Measurements on unstrained SiC (cubic, F-43m) find a smallest direct gap of 6.0 eV (300 K). According to HSE06, 8H-SiC [P63mc] (+3% uniaxial strain along [1-100], other dimensions held) has a calculated minimum vertical band gap of 3.777 eV.

According to PBEsol, CdMg4SSe4 [I-4m2] has a calculated minimum vertical band gap of 1.964 eV.

At the CAM-B3LYP level, AsMgPSi [I2₁2₁2₁] shows a calculated minimum vertical band gap of 4.603 eV.

At the HSE06 level, Sr5MgS6 [C2/m] shows a calculated minimum vertical band gap of 4.032 eV.

At the HSE06 level, Ag₂O₆SiTe [R3] shows a calculated minimum vertical band gap of 2.449 eV and a directional harmonic mean hole mass ⟨1/mh*⟩⁻¹ of 1.493 m0.

At the optB88-vdW level, Ba₂O₆SeSr [Fm3̄m] shows a calculated minimum vertical band gap of 1.695 eV.

According to HSE06+D3(BJ), AlInSe₃ [C2/m] has a calculated minimum vertical band gap of 1.691 eV, an arithmetic mean of the Voigt and Reuss shear moduli of 10.78 GPa, a Young's modulus (Voigt–Reuss–Hill average) of 29.22 GPa and a Poisson's ratio νH in the Hill approximation of 0.355.

According to LDA, AsBaLuO₆Sr [F4̄3m] has a calculated minimum vertical band gap of 3.486 eV.

In the lab, AsSi (C2/m) shows a band gap of 1.45 eV (powder, diffuse reflectance). At the SCAN+rVV10 level, monoclinic AsSi [C2/m] shows a calculated minimum vertical band gap of 1.295 eV.

At the M11 level, Cs₂O₄PbZn₂ [C2/m] shows a calculated minimum vertical band gap of 8.085 eV.

At the HSE06 level, half-Heusler TiPdSn [F-43m] shows a calculated minimum vertical band gap of 1.688 eV.

According to RS-DDH, O₆Pb₃Sn [R3̄] (+1% uniaxial strain along [11-20]) has a calculated minimum vertical band gap of 2.520 eV.